First-principles data

* Hf1 Se2 (Fm-3m, no. 225): SCAN volume per atom 23 Å3/atom
* V1 Zn3 (Pm-3m, no. 221), -1.5% isotropic strain within the (001) plane: WC volume per atom 13 Å3/atom; vs measured: unstrained V1 Zn3 (Pm-3m): volume 14.24 Å³/atom (diffraction)
* Cr2Fe2C (P4/mmm), +1% uniaxial strain along [001]: DFT (PBE) (remark: doubtful) volume per atom 10 Å3/atom
* Co1 Rh1 Ru1 Ta1 (Pmmm, no. 47): DFT (PBEsol) volume per atom 13 Å3/atom
* As2 Ga2 In1 P1 (I-4m2, no. 119): DFT (PBE) volume per atom 25 Å3/atom
* O5 Sb1 Ta1 (P2/m, no. 10): MACE-MPA-0 (machine-learned potential) volume per atom 13 Å3/atom
* RuFe2Pd (P4/mmm), -2.4% uniaxial strain along [100]: DFT (PBEsol) (remark: doubtful) volume per atom 13 Å3/atom
* rutile SnO2 (P42/mnm), -1.6% biaxial strain in the (001) plane: MACE-MPA-0 (machine-learned potential) volume per atom 12 Å3/atom; vs measured: unstrained SnO2 (P42/mnm): volume 11.97 Å³/atom (diffraction)